Q: What does HSE06 give for B3N2As in No. 155 (ε_biax = -2.25% in the (0001) plane)?
A: The calculated smallest direct gap is 2.384 eV.

Q: What does r2SCAN+D3(BJ)-ATM give for C6H5ClN2 in No. 2 (2 GPa)?
A: The calculated smallest direct gap is 2.728 eV.

Q: What does optB88-vdW give for cubic strontium titanium oxide (ε_biax = -2.4% in the (111) plane)?
A: The calculated smallest direct gap is 2.083 eV.
As measured, unstrained SrTiO3 (cubic perovskite, Pm-3m) has a smallest direct gap of 3.77 eV (single crystal, 300 K, spectroscopic ellipsometry).

Task: estimate the PBEsol0 result for SnSi5 in C222 (on the lattice of GeSi5).
Answer: calculated smallest direct gap 1.412 eV

Task: estimate the DD-r2SCANH result for C14H4Te12 in P21.
Answer: calculated smallest direct gap 1.569 eV

Q: What does HSE06 give for KOsAlH6 in No. 149?
A: The calculated smallest direct gap is 3.640 eV.

Q: What does rMS-RPBEl give for CdSnSTe in No. 11 (constrained to the PbSnSTe lattice)?
A: The calculated smallest direct gap is 0.248 eV.

Task: estimate the B1WC result for K2NaP in No. 194.
Answer: calculated smallest direct gap 1.196 eV

Q: What does r2SCAN+rVV10 give for CdGeI4 in No. 12 (6 GPa)?
A: The calculated smallest direct gap is 2.098 eV.

Task: estimate the r²SCAN result for ordered In0.75Al0.25As0.5Sb0.5 in No. 115 (+3.6% [100] uniaxial strain) (remark: doubtful: the gap is so narrow that the bands may be crossed or inverted).
Answer: calculated smallest direct gap 0.127 eV

Task: estimate the OFR2 result for 15R-carborundum.
Answer: calculated smallest direct gap 3.315 eV
In experiments on SiC (cubic, F-43m), the smallest direct gap is 6.0 eV (300 K).

Task: estimate the r2SCAN+D3(BJ) result for tin(II) oxide in No. 31 (sheared by +1.8% between the [001] and [010] axes).
Answer: calculated smallest direct gap 2.358 eV
Experiment gives unstrained SnO (P4/nmm) a smallest direct gap of 2.27 eV.